Calculated properties

r2SCAN+rVV10 gives a film of Zr(0001) (P6_3/mmc) on VB2(10-11) (P6/mmm) an interface separation energy of 4.65 J m⁻², a minimum atom–atom distance between film and substrate of 2.37 Å and a contact potential difference V_CPD of -0.320 eV. r2SCAN+rVV10 with HSE06 band edges gives HfSiO4(100) covered by Pt(111) a Schottky barrier to the conduction band of 3.47 eV. DFT-r2SCAN gives hexagonal Y5Ge3 (#193) an average volume per atom of 25.2 Å^3/atom. r2SCAN+rVV10 gives a film of Na(110) (Im-3m) on TiIr3(111) (Pm-3m), lattice match 2 an interface separation energy of 1.67 J m⁻², a minimum atom–atom distance between film and substrate of 2.81 Å and a contact potential difference V_CPD of -2.21 eV. r2SCAN+rVV10 with HSE06 band edges gives the CdSe(100) (F-43m)/SnO(001) (P4/nmm) interface a valence-band edge of CdSe above that of SnO of -0.585 eV and a conduction-band edge of CdSe above that of SnO of 0.564 eV. r2SCAN+rVV10 gives a film of Na(110) (Im-3m) on MgF2(110) (P4_2/mnm) a minimum atom–atom distance between film and substrate of 2.43 Å and an interface dipole potential of -0.386 eV. r2SCAN+rVV10 with HSE06 band edges gives the ScB2(0001) (P6/mmm)/InP(111)B (F-43m) interface (remark: this method failed a lab check: a barrier's change between two metals on one substrate) a Schottky barrier to the conduction band of 0.380 eV and a Schottky barrier to the valence band of 1.00 eV. DFT-r2SCAN gives delta′-SrSiO3 (P21/c) an average volume per atom of 13.7 Å^3/atom. As measured, SrSiO3 (C2/c) has a volume of 14.92 Å³/atom (293 K, diffraction). r2SCAN+rVV10 with HSE06 band edges gives P4/nmm ZrS(001) on I41/a SrZnF4(001) (remark: this method failed a lab check: a barrier's change between two metals on one substrate) a Schottky barrier to the conduction band of 0.741 eV and a Schottky barrier to the valence band of 6.92 eV. r2SCAN+rVV10 predicts that Fm-3m HfN(100) on Pmn21 AgCd2GaS4(100) has a minimum atom–atom distance between film and substrate of 2.63 Å and an interface dipole potential of -2.33 eV. r2SCAN+rVV10 gives P63/mmc Ti(0001) on C2/c Lu2SiO5(11-1), fit 2 a minimum atom–atom distance between film and substrate of 1.95 Å and an interface dipole potential of 2.88 eV. r2SCAN+rVV10 gives a film of HfTe5(010) (Cmcm) on Pt3Te4(0001) (R-3m) an interface separation energy of 0.255 J m⁻², a minimum atom–atom distance between film and substrate of 3.80 Å and a contact potential difference V_CPD of -0.233 eV. r2SCAN+rVV10 with HSE06 band edges gives P63/mmc C(0001) on Fm-3m Rb2S(110), fit 3 (remark: this method failed a lab check: a barrier's change between two metals on one substrate) a Schottky barrier to the conduction band of 2.22 eV and a Schottky barrier to the valence band of 0.739 eV. r2SCAN+rVV10 predicts that a film of LaPd3(110) (Pm-3m) on LiOH(001) (P4/nmm) (remark: this method failed a lab check: work of separation) has an interface separation energy of 0.671 J m⁻². r2SCAN+rVV10 gives P6/mmm YSi2(11-20) on R-3m Ge4As2Te7(0001) a minimum atom–atom distance between film and substrate of 3.11 Å and an interface dipole potential of -0.374 eV. r2SCAN+rVV10 predicts that a film of ZnGa2Te4(001) (I-4) on BaSnO3(110) (Pm-3m), lattice match 4 has an interface separation energy of 0.864 J m⁻², a minimum atom–atom distance between film and substrate of 1.87 Å and an interface dipole potential of 0.150 eV. r2SCAN+rVV10 predicts that a film of SrTiO3(100) (Pm-3m) on NaYS2(10-14) (R-3m) has an interface separation energy of 1.73 J m⁻², a minimum atom–atom distance between film and substrate of 2.40 Å and an interface dipole potential of -0.354 eV. r2SCAN+rVV10 predicts that a film of NiAs(10-10) (P6_3/mmc) on Cu2GeTe3(010) (Imm2) has an interface separation energy of 0.608 J m⁻², a minimum atom–atom distance between film and substrate of 2.36 Å and a contact potential difference V_CPD of 0.413 eV. r2SCAN+rVV10 gives a film of ZnSnP2(110) (I-42d) on Cu3NbSe4(110) (P-43m) an interface separation energy of 0.869 J m⁻², a minimum atom–atom distance between film and substrate of 2.19 Å and an interface dipole potential of 0.268 eV. r2SCAN+rVV10 predicts that a film of Ga2AsP(100) (P-4m2) [zincblende (110)] on AlAs(110) (F-43m) has an interface separation energy of 2.00 J m⁻², a minimum atom–atom distance between film and substrate of 2.38 Å and an interface dipole potential of 0.124 eV. r2SCAN+rVV10 with HSE06 band edges predicts that the NiF2(110) (P4_2/mnm)/CuInO2(01-12) (R-3m) interface has a valence-band edge of NiF2 above that of CuInO2 of -2.63 eV and a conduction-band edge of NiF2 above that of CuInO2 of 1.68 eV. DFT-r2SCAN gives HfPd/a-ZrO2 (remark: a learned potential made the glass; this method failed a lab check: effective work function on HfO₂) an effective work function of 3.78 eV. r2SCAN+rVV10 with HSE06 band edges gives the AuZn(100) (Pm-3m)/Cu2CdGeTe4(001) (I-42m) interface (remark: this method failed a lab check: a barrier's change between two metals on one substrate) a Schottky barrier to the conduction band of 0.0880 eV and a Schottky barrier to the valence band of 0.437 eV. DFT-r2SCAN predicts that EuTiO3 (Pm-3m) has a density of 6.94 g cm⁻³, an energy above the convex hull of competing phases of 15 meV/atom, an E_coh of 6.53 eV/atom and a density of states at the Fermi level of 0.26 per eV per atom. As measured, EuTiO3 (Pm-3m) has a density of 6.952 g/cm³ (perovskite type, X-ray cell volume).